Calculated properties

formula & symmetry & system & functional & remark & result & lab value \\
\hline
ScPt2Zn & I4/mmm & -2.25% uniaxial strain along [100], other dimensions held & DFT-HSE06 & - & computed band gap 0.0 eV & - \\
Hf2TiSe3Te3 & P3m1 & - & TM & - & density of states within about 0.2 eV of the Fermi level 0.266 states/eV per atom & - \\
trigonal CdAs$_{2}$O$_{6}$ & P$\bar{3}$1m & - & MS2 & doubtful: it includes the strain energy of another functional's geometry & formation energy -1.3 eV per atom & - \\
Mo2Co3Pt & P-6m2 & - & MACE-MPA-0 (machine-learned potential) & without LO-TO splitting & highest zone-center phonon frequency 188 cm⁻¹ & - \\
tetragonal Ti$_{5}$V$_{3}$ & P4/mmm & - & DFT-r2SCAN & - & formation energy 0.1 eV per atom & - \\
Heusler TiFe$_{2}$Sn & Fm$\bar{3}$m & under +5.4% shear between [001] and [110] & DFT-HSE06 & - & mean distance to the nearest neighbour 2.510 Å; shortest distance from Fe to its first shell of neighbours 2.503 Å; longest distance from Fe to its first shell of neighbours 2.663 Å & - \\
wurtzite BeO & P6$_{3}$mc & - & mBEEF & - & volume 7 Å³ per atom & volume = 6.90 Å³/atom (diffraction) \\
hexagonal KBeSb & P6$_{3}$/mmc & - & rVV10 & - & mean electron effective mass 0.49 electron masses & - \\
tetragonal Nb$_{2}$Mn & I4/mcm & - & DFT-HSE06 & - & transverse speed of sound in a polycrystal 2.428 km/s; elastic Debye temperature 315.2 K & - \\
rhombohedral Pt$_{3}$In$_{2}$Te$_{2}$ & R$\bar{3}$m & - & SevenNet-0 (machine-learned potential) & - & lowest optical phonon at the zone centre (negative if imaginary) -61.71 cm⁻¹ & - \\
orthorhombic AuF$_{2}$ & Cmce & +2% [001] uniaxial strain & vdW-DF2 & doubtful: the differences between the cells may be largely numerical noise or rounding; without LO-TO splitting & highest zone-center phonon frequency 428 cm⁻¹ & - \\
rhombohedral NiCuAl$_{2}$ & R3m & - & DFT-PBEsol & - & volume 13 Å³ per atom & - \\
tetragonal TiNb$_{5}$W$_{2}$Al$_{4}$ & I4mm & under +1.2% shear between [110] and [001] & r²SCAN+SOC & - & density of states within about 0.4 eV of the Fermi level 0.672 states/eV per atom; energy relative to the unstrained cell 0.509 meV/atom; shear stress 0.831 GPa & - \\
GaSb & R-3m & - & DFT-HSE06 & doubtful: it includes the strain energy of another functional's geometry & formation energy -0.2 eV per atom & GaSb (F-43m): formation enthalpy = -41.9 kJ/mol \\
orthorhombic ordered Zn$_{0.5}$Cd$_{0.5}$Se & Pmc2$_{1}$ & - & DFT-HSE06 & - & computed band gap 1.8 eV & Zn0.5Cd0.5Se (alloy, F-43m): band gap = 2.1 eV (experimental value quoted from Adachi's 2009 compilation) \\
monoclinic ordered Rb$_{0.5}$K$_{0.5}$SbF$_{4}$ & C2 & - & PET-MAD-S 1.6 (machine-learned potential) & without LO-TO splitting & highest zone-center phonon frequency 552 cm⁻¹ & - \\
trigonal TiTaSi$_{3}$C$_{5}$ & P3m1 & - & DFT (LDA) & - & density of states within about 0.2 eV of the Fermi level 0.417 states/eV per atom & - \\
trigonal Mg$_{2}$Cu$_{3}$Sb & P$\bar{3}$m1 & - & DFT-r2SCAN & - & density of states within about 0.2 eV of the Fermi level 0.262 states/eV per atom; Drude plasma energy (mean over directions) 6.077 eV; Drude plasma energy (in the basal plane) 5.532 eV; Drude plasma energy (along c) 7.041 eV; resistivity times mean free path, ρλ (mean over directions) 13.21 10⁻¹⁶ Ω m²; resistivity times mean free path, ρλ (in the basal plane) 15.63 10⁻¹⁶ Ω m² & - \\
Sn3S2Se4 & P3m1 & +0.5% uniaxial strain along [0001] & HSE06+D3(BJ) & - & computed smallest direct gap 1.710 eV; energy relative to the unstrained cell 0.067 meV/atom; uniaxial stress, positive in tension 0.177 GPa & - \\
Nb4PdAg & Cmmm & - & r²SCAN+SOC & - & density of states within about 0.2 eV of the Fermi level 0.554 states/eV per atom & - \\
Pb5Se4Te & R-3m & +1% biaxial strain in the (0001) plane & SevenNet-0 (machine-learned potential) & - & energy relative to the unstrained cell 0.844 meV/atom; mean in-plane stress, positive in tension 0.431 GPa & - \\
Cs2Ga2BrCl5 & P1 & - & PBEsol+D3 & - & computed band gap 3.6 eV & - \\
tetragonal ordered In$_{0.25}$Ga$_{0.5}$Al$_{0.25}$P & I$\bar{4}$ & - & DFT (LDA) & - & energy of mixing from In3AlP4 and Ga3AlP4 in the I-42m structure 5.904 meV/atom & - \\
cubic Al$_{4}$N$_{3}$P & P$\bar{4}$3m & pressure: 4 GPa & DFT-PBEsol & - & lowest optical phonon at the zone centre (negative if imaginary) 235.6 cm⁻¹; mean lattice thermal conductivity at 300 K 72.70 W/(m K); mean lattice thermal conductivity at 300 K with a single isotope of each element 72.73 W/(m K) & - \\